Sr2FeO2F2 (space group I4/mmm) | DFT-r2SCAN | net moment: 0.54 μB/atom
BeMn3Se4 (beryllium manganese selenide) (space group R3m), cell parameters taken from BeZn3Se4 | DFT-r2SCAN | net moment: 1.87 μB/atom
FeSi-type manganese monosilicide | DFT (LDA) | net moment: 0.31 μB/atom; vs lab value: saturation moment per atom 0.2 μB (cubic B20, single crystal, SQUID magnetometry)
K2AuCoO4 (potassium gold cobalt oxide) (space group Pm) | r2SCANh | net moment: 0.00 μB/atom
Zr4Cu3PdAl4 intermetallic (space group P2/m) | DFT-HSE06 | net moment: 0.37 μB/atom
Co3IrNi (space group Cm) | DFT-HSE06 | net moment: 1.62 μB/atom
FePtNi2 intermetallic (space group F222) | DFT-HSE06 | net moment: 1.39 μB/atom
rutile chromium dioxide (space group P4_2/mnm) | DFT-PBEsol (remark: not the ground state) | net moment: 0.00 μB/atom; vs lab value: saturation moment per atom 0.667 μB (rutile)
CoPdAg2In intermetallic (space group P3m1), (0001) biaxial strain, ε = +2.4% | r2SCAN+rVV10 | net moment: 0.42 μB/atom
AgMnAlTe3 (space group Cm) | TM (remark: not the ground state) | net moment: 0.83 μB/atom
CrCu3Se4 (chromium copper selenide) (space group P-43m) | MS-B86bl | net moment: 0.13 μB/atom
AgRuAu2 intermetallic (space group I-4m2) | LDA (VWN) | net moment: 0.38 μB/atom
L12 MnPt3 (space group Pm-3m) | MGGAC | net moment: 1.19 μB/atom; vs lab value: saturation moment per atom 1.03 μB (Cu3Au type, 77 K)
As2Gd6PSb3 (space group C2/m) | HSE12 | net moment: 3.50 μB/atom
Fe2AlGe (iron aluminum germanide) (space group Fm-3m) | DFT (LDA) | net moment: 0.00 μB/atom
VFeCoGa (space group F-43m), +1.6% biaxial strain in the (001) plane, other dimensions held | DFT-r2SCAN (remark: doubtful) | net moment: 0.38 μB/atom
FeCd3Se4 (space group P-42m) | DFT-r2SCAN | net moment: 0.00 μB/atom
Mn2PtNi9 (space group P-3m1) | HSE12 | net moment: 1.36 μB/atom
Ti2PdAl3 intermetallic (space group R-3m), cell parameters taken from Zr2PdAl3 | DFT-PBEsol | net moment: 0.30 μB/atom
TbRu2B2 (terbium ruthenium boride) (space group I4/mmm), cell parameters taken from TbFe2B2 | DFT-r2SCAN (remark: doubtful: it relaxed to a cell whose proportions differ from the given one's by over 8%) | net moment: 1.24 μB/atom
LiGdPtGe2 (space group I-4m2) | AM05+U | net moment: 1.43 μB/atom
CaFe2Si2 (calcium iron silicide) (space group I4/mmm), uniaxial strain ε = -2% along [100] | DFT-HSE06 | net moment: 1.09 μB/atom
ErAu5 intermetallic (space group F-43m) | PBEsol+SOC | net moment: 0.39 μB/atom
MnCo2Ga3 intermetallic (space group P4/mmm) | r2SCAN-L | net moment: 0.41 μB/atom
Cu2Co2PtNi intermetallic (space group P4/mmm), (001) biaxial strain, ε = -1% | r2SCAN+SOC | net moment: 0.73 μB/atom
MoAu5 intermetallic (space group P2/m) | DFT-PBEsol | net moment: 0.26 μB/atom
V3CrSe8 (vanadium chromium selenide) (space group P-3m1) | r2SCAN+rVV10 (remark: doubtful: two programs disagree under rVV10) | net moment: 0.46 μB/atom
Rb2VF4 (rubidium vanadium fluoride) (space group I4/mmm), +1% (001) biaxial strain, out-of-plane dimension fixed | DFT-PBEsol | net moment: 0.00 μB/atom
FeCu4S4 (iron copper sulfide) (space group I-42m) | DFT-r2SCAN | net moment: 0.44 μB/atom
CrPd4 intermetallic (space group I4/m) | DFT-PBEsol (remark: not the ground state) | net moment: 0.61 μB/atom
MgFe2O3 (magnesium iron oxide) (space group Immm) | vdW-DF-cx | net moment: 1.33 μB/atom
ErCoSi (erbium cobalt silicide) (space group P4/nmm) | r2SCAN+SOC | net moment: 1.10 μB/atom